Simulation summary

DFT-LDA gives La2TiCoO6 (Fm-3m) a density of states within about 0.2 eV of the Fermi level of 0.226 states/eV per atom, a spin polarisation near the Fermi level of 96.64 % and a largest spin moment on one atom of 0.867 μB. Experimentally, La2TiCoO6 (P21/c) has an ordered moment of 2.88 μB (for Co, 1.5 K, neutron powder diffraction). RPBE predicts that MnP-type tungsten phosphide (+2.25% isotropic strain within the (001) plane) has a density of states within about 0.2 eV of the Fermi level of 0.452 states/eV per atom. GGA-PBEsol predicts that Pb5Sb (R32) has a density of states within about 0.2 eV of the Fermi level of 0.482 states/eV per atom. GGA-PBE predicts that TiNbRu4Al2 (R-3m) (+0.5% biaxial strain in the (0001) plane) has a density of states within about 0.2 eV of the Fermi level of 0.567 states/eV per atom, an energy relative to the unstrained cell of 0.853 meV/atom and a mean in-plane stress, positive in tension of 1.835 GPa. revPBE gives CoPtNi2Al4 (I4/mmm) (-1.5% (001) biaxial strain, out-of-plane dimension fixed) a density of states within about 0.2 eV of the Fermi level of 0.478 states/eV per atom, a spin polarisation near the Fermi level of -21.37 % and a largest spin moment on one atom of 0.831 μB. rev-vdW-DF2 predicts that NbMoS3Se (P3m1) (-2.4% isotropic strain within the (10-10) plane) has a density of states within about 0.2 eV of the Fermi level of 0.459 states/eV per atom, an energy relative to the unstrained cell of 9.980 meV/atom and a mean in-plane stress, positive in tension of -3.455 GPa. DFT-LDA gives Nb2CuAl (Pmmm) a density of states within about 0.2 eV of the Fermi level of 0.664 states/eV per atom. SCAN gives YTaS2 (R-3m) a density of states within about 0.2 eV of the Fermi level of 0.769 states/eV per atom and a mean Fermi velocity of 4.082 10⁵ m/s. TPSS gives CoPt2NiSi4 (Pm) (-3% (010) biaxial strain, out-of-plane dimension fixed) (remark: doubtful: the average over energy may be far from the value at the Fermi level itself, and can even change the other way) a density of states within about 0.2 eV of the Fermi level of 0.269 states/eV per atom. SCAN predicts that WHfO4 (Cmmm) (P = 8 GPa) has a density of states within about 0.2 eV of the Fermi level of 0.662 states/eV per atom. GGA-PBE gives Au2In3Sb (R3m) (-1% isotropic strain within the (0001) plane) a density of states within about 0.2 eV of the Fermi level of 0.362 states/eV per atom and a mean in-plane stress, positive in tension of -0.818 GPa. r²SCAN+rVV10 predicts that Pb2NbZrO6 (P4/mmm) has a density of states within about 0.2 eV of the Fermi level of 0.375 states/eV per atom. LDA (VWN) gives delta′-dititanium nitride a density of states within about 0.2 eV of the Fermi level of 0.410 states/eV per atom. PW91+SOC predicts that WC-type vanadium nitride (remark: doubtful) has a density of states within about 0.2 eV of the Fermi level of 0.157 states/eV per atom. SCAN gives infinite-layer CaFeO2 (P4/mmm) (in the unit cell of CaCuO2) a density of states within about 0.2 eV of the Fermi level of 0.293 states/eV per atom, a mean Fermi velocity of 3.908 10⁵ m/s, a spin polarisation near the Fermi level of -65.05 % and a largest spin moment on one atom of 3.352 μB. GGA-PBEsol gives Co2NF (R3m) (remark: doubtful) a density of states within about 0.2 eV of the Fermi level of 0.439 states/eV per atom and a spin polarisation near the Fermi level of -0.41 %. GGA-PBEsol predicts that PbLi6Sc (R-3m) has a density of states within about 0.2 eV of the Fermi level of 0.775 states/eV per atom. r²SCAN predicts that Ni3Sn2Sb2 (C2/m) has a density of states within about 0.2 eV of the Fermi level of 0.398 states/eV per atom. GGA-PBEsol gives MoVP2I2 (P-6m2) (P = 0.5 GPa) a density of states within about 0.2 eV of the Fermi level of 0.912 states/eV per atom, a spin polarisation near the Fermi level of 57.38 % and a largest spin moment on one atom of 1.378 μB. GGA-PBE predicts that a nanosheet of ScInNb2S4Se4 has a density of states within about 0.2 eV of the Fermi level of 0.183 states/eV per atom. GGA-PBEsol gives SrCo2ZrO6 (P4/mmm) (remark: doubtful) a density of states within about 0.2 eV of the Fermi level of 0.427 states/eV per atom. LDA (VWN) predicts that SmRuSi (P4/nmm) (+1.6% isotropic strain within the (001) plane) has a density of states within about 0.2 eV of the Fermi level of 4.459 states/eV per atom, a spin polarisation near the Fermi level of 92.55 % and a largest spin moment on one atom of 5.639 μB. GGA-PBEsol predicts that TiRe7 (P2/m) has a density of states within about 0.2 eV of the Fermi level of 0.872 states/eV per atom. DFT-LDA predicts that HfTi2N2O (I4mm) (-3% biaxial strain in the (001) plane) has a density of states within about 0.2 eV of the Fermi level of 0.380 states/eV per atom, an energy relative to the unstrained cell of 42.12 meV/atom and a mean in-plane stress, positive in tension of -23.56 GPa. MS2 predicts that AgInBi2 (Immm) (-2% biaxial strain in the (001) plane) has a density of states within about 0.2 eV of the Fermi level of 0.465 states/eV per atom and a mean Fermi velocity of 9.292 10⁵ m/s. GGA-PBE predicts that Au3NbS2Te2 (Cmm2) has a density of states within about 0.2 eV of the Fermi level of 0.282 states/eV per atom. r²SCAN gives La3Mn3Al2C2 (P-4m2) (at 12 GPa) a density of states within about 0.2 eV of the Fermi level of 0.445 states/eV per atom, a spin polarisation near the Fermi level of 5.65 % and a largest spin moment on one atom of 3.563 μB. GGA-PBE gives Co2Ni2Ag (R-3m) a density of states within about 0.2 eV of the Fermi level of 1.226 states/eV per atom, a spin polarisation near the Fermi level of -74.61 % and a largest spin moment on one atom of 1.695 μB. GGA-PBE gives InNbCGe (R3m) a density of states within about 0.2 eV of the Fermi level of 0.456 states/eV per atom and a mean Fermi velocity of 5.531 10⁵ m/s. r²SCAN+SOC gives Nb2CIn MAX phase a density of states within about 0.2 eV of the Fermi level of 0.435 states/eV per atom. GGA-PBEsol predicts that TaNbCN (P4/mmm) (+4.5% [001] uniaxial strain) has a density of states within about 0.2 eV of the Fermi level of 0.397 states/eV per atom and a mean Fermi velocity of 8.089 10⁵ m/s. WC predicts that CoNi3B2 (Fmm2) (+1% [001] uniaxial strain) has a density of states within about 0.2 eV of the Fermi level of 0.729 states/eV per atom, a spin polarisation near the Fermi level of -15.83 % and a largest spin moment on one atom of 0.580 μB.